DFT results

Crystal	Symmetry	System	measured	Method	Remark	Result
PdBi	#194	-	-	LDA (VWN)	-	DOS within ~0.2 eV of EF 0.479 states/eV per atom; mean carrier speed at the Fermi energy 8.579 10⁵ m/s
Ga3PAs2	Imm2	-	-	PBE	-	mass per unit volume 4.754 g/cm^3; average nearest-neighbor distance ⟨dNN⟩ 2.421 angstrom; unit-cell parameter a 4.005 angstrom; length of lattice vector b 12.01 angstrom; lattice parameter c 5.663 angstrom; ⟨d⟩ from the As site to its 4 NNs 2.479 angstrom
CrNbCSi	#160	external pressure of 1.5 GPa	-	PBEsol	-	volumetric strain -0.741 %
SnS2	-	ultrathin sheet, uniaxial strain of +2% parallel to the shortest primitive vector	-	PBE	without LO-TO splitting	top zone-centre optical mode 338 cm-1
HgZnPt2F12	P-1	-	-	PBEsol	-	E_f -1.66 eV per atom
NbReSSe3	#156	-	-	r2SCAN	doubtful: it includes the strain energy of another functional's geometry	E_f -0.60 eV per atom
CsRb	#123	-	-	PBE	-	lowest optical phonon frequency at Γ (imaginary shown as negative) 37.17 cm-1
MgZnO2	#156	+3% biaxial strain parallel to (0001)	-	rigid-ion Morse (force field)	-	volume 12.3 A^3/atom
cubic SrVO3	#221	-1.5% biaxial (110) strain at constant perpendicular cell length	-	PET-OMat-S (machine-learned potential)	-	ΔE vs. the undeformed cell 6.589 meV per atom; half-trace of the in-plane stress tensor (compression negative) -6.155 GPa
orthorhombic CaTiO3	-	+1% biaxial strain parallel to (001)	unstrained CaTiO3 (Pnma): volume = 11.18 Å³/atom (diffraction)	PBEsol	-	volume 11.2 A^3/atom
WMo3N4	P63mc	-	-	PBEsol	-	E_f -0.56 eV per atom
moissanite-6H (SiC)	-	+2% biaxial strain parallel to (10-10)	unstrained SiC (3C, F-43m): smallest direct gap = 6.0 eV (298 K)	PBE	-	calculated smallest direct gap 3.072 eV
CaHg5	#191	-	-	RPBE	-	E_f -0.15 eV per atom
La2FeGa8	P4/mmm	-	-	PBE	-	net magnetic moment μ 0.00 μB/atom
AlB3N4	Pmm2	-	-	SevenNet-0+D3(BJ) (machine-learned potential)	-	E_f -0.94 eV per atom
CdZn5O6	Amm2	-	-	SevenNet-0+D3(BJ) (machine-learned potential)	-	E_f -1.12 eV per atom